Computed values

ordered Hf0.5Zr0.5O2 [#115], neutral Hf vacancy (VHf), supercell size: 24 atoms | HSE06@PBE | computed largest spacing between adjacent energy levels near the Fermi level 3.209 eV | computed energy of the lowest unoccupied state relative to the highest occupied state 1.431 eV | M_tot per cell 4 μB | largest local magnetic moment (spin contribution) 0.409 μB
B2NP [#8] | revPBE+D3(BJ) | computed largest spacing between adjacent energy levels near the Fermi level 0.721 eV | computed energy of the lowest unoccupied state relative to the highest occupied state 0.721 eV
BCsO8P2Zn [#2], As-on-P substitution (AsP) (site 2 of 2), 1 out of 4 | HSE06@PBE | computed largest spacing between adjacent energy levels near the Fermi level 6.604 eV | computed energy of the lowest unoccupied state relative to the highest occupied state 6.604 eV
β-N4Si3, neutral interstitial Si (Si_{i}), supercell size: 28 atoms | DFT (PBEsol) | computed largest spacing between adjacent energy levels near the Fermi level 1.793 eV | computed energy of the lowest unoccupied state relative to the highest occupied state 0.845 eV; vs experimental value: undoped N4Si3 (amorphous): band gap 5.0 eV (approximate value)
SD-Li2NO2P, Ge-on-P substitution (GeP), 1 out of 6 | PW91 | computed largest spacing between adjacent energy levels near the Fermi level 5.321 eV | computed energy of the lowest unoccupied state relative to the highest occupied state 0.000 eV
CdHgZn2S4 [P3m1] | HSE06@PBE | computed largest spacing between adjacent energy levels near the Fermi level 1.730 eV | computed energy of the lowest unoccupied state relative to the highest occupied state 1.730 eV
Ge2O8SiZr [#12] | DFT (LDA) | computed largest spacing between adjacent energy levels near the Fermi level 2.410 eV | computed energy of the lowest unoccupied state relative to the highest occupied state 2.410 eV
MgCd3Zn4O8 (magnesium cadmium zinc oxide) [#156], neutral antisite Mg on the Zn sublattice (MgZn) (site 2 of 2), supercell size: 32 atoms | DFT (PBEsol) | computed largest spacing between adjacent energy levels near the Fermi level 0.455 eV | computed energy of the lowest unoccupied state relative to the highest occupied state 0.455 eV
Al3AsSb2 [#156] | DFT (PBEsol) | computed largest spacing between adjacent energy levels near the Fermi level 0.416 eV | computed energy of the lowest unoccupied state relative to the highest occupied state 0.416 eV
ordered KCl0.5Br0.5 [#166] | HSE06@PBE | computed largest spacing between adjacent energy levels near the Fermi level 5.777 eV | computed energy of the lowest unoccupied state relative to the highest occupied state 5.777 eV
Al4Se3S [P3m1], Sn substituting for Al (site 4 of 4), 25% Sn | PBE+D3(BJ) | computed largest spacing between adjacent energy levels near the Fermi level 0.745 eV | computed energy of the lowest unoccupied state relative to the highest occupied state 0.000 eV
In2GaAl2N5 (indium gallium aluminum nitride) [#160], O-on-N substitution (ON) (next to 3 Ga and 1 In), 1 out of 15 | DFT (PBE) | computed largest spacing between adjacent energy levels near the Fermi level 0.290 eV | computed energy of the lowest unoccupied state relative to the highest occupied state 0.000 eV
La2Si3O9 [P63/m], B substituting for Si, 1 in 6 | PBE+D3 | computed largest spacing between adjacent energy levels near the Fermi level 4.035 eV | computed energy of the lowest unoccupied state relative to the highest occupied state 0.350 eV
orthorhombic tridymite (O2Si) [#20] | HSE06@PBE | computed largest spacing between adjacent energy levels near the Fermi level 7.341 eV | computed energy of the lowest unoccupied state relative to the highest occupied state 7.341 eV; vs experimental value: O2Si (amorphous): band gap 8.9 eV (approximate)
Au2S [Pn-3m], Bi substituting for S, 1 in 8 | DFT (PBE) (remark: doubtful: the moment doesn't fit the electron count, so bands are partly filled on this k-mesh) | computed largest spacing between adjacent energy levels near the Fermi level 1.626 eV | computed energy of the lowest unoccupied state relative to the highest occupied state 0.000 eV
ordered Si0.5Sn0.25Ge0.25 [#115] | r2SCANh | computed largest spacing between adjacent energy levels near the Fermi level 0.735 eV | computed energy of the lowest unoccupied state relative to the highest occupied state 0.735 eV
As3Ca4In4Sb [#160], neutral As vacancy (VAs), supercell size: 24 atoms | LAK | computed largest spacing between adjacent energy levels near the Fermi level 0.229 eV | computed energy of the lowest unoccupied state relative to the highest occupied state 0.000 eV
ordered Ge0.25Si0.75 [#156] | SCAN | computed largest spacing between adjacent energy levels near the Fermi level 0.608 eV | computed energy of the lowest unoccupied state relative to the highest occupied state 0.608 eV
rutile GeO2 [#136], Sb-on-Ge substitution (SbGe), 1 out of 8 | revTPSS | computed largest spacing between adjacent energy levels near the Fermi level 0.958 eV | computed energy of the lowest unoccupied state relative to the highest occupied state 0.000 eV; vs experimental value: undoped GeO2 (rutile, P42/mnm): band gap 4.6 eV
MnCr2O4 (manganese chromium oxide) [#109], neutral Cr vacancy (VCr), supercell size: 28 atoms | BLYP (remark: doubtful: the moment doesn't fit the electron count, so bands are partly filled on this k-mesh) | computed largest spacing between adjacent energy levels near the Fermi level 0.866 eV | computed energy of the lowest unoccupied state relative to the highest occupied state 0.000 eV; vs experimental value: undoped MnCr2O4 (Fd-3m): band gap 2.5 eV (single crystal, 10 K, optical conductivity onset from reflectivity)
SrSnS3 (strontium tin sulfide) [#62], Pb-on-Sn substitution (PbSn), 1 out of 8 | DFT (r2SCAN) | computed largest spacing between adjacent energy levels near the Fermi level 0.559 eV | computed energy of the lowest unoccupied state relative to the highest occupied state 0.559 eV
ordered In0.25Ga0.75Se [#156], Sn-on-In substitution (SnIn), 1 out of 4 | LAK (remark: doubtful) | computed largest spacing between adjacent energy levels near the Fermi level 0.820 eV
vacancy-ordered double perovskite Cl6Cs2Sn [#225], Sc-on-Sn substitution (ScSn), 1 out of 4 | DFT (r2SCAN) | computed largest spacing between adjacent energy levels near the Fermi level 3.243 eV | computed energy of the lowest unoccupied state relative to the highest occupied state 0.000 eV; vs experimental value: undoped Cl6Cs2Sn (Fm-3m): optical gap 4.53 eV (powder, diffuse reflectance)
Li16NbOP8Ta [#146] | hybrid DFT (HSE06) | computed largest spacing between adjacent energy levels near the Fermi level 2.444 eV | computed energy of the lowest unoccupied state relative to the highest occupied state 2.444 eV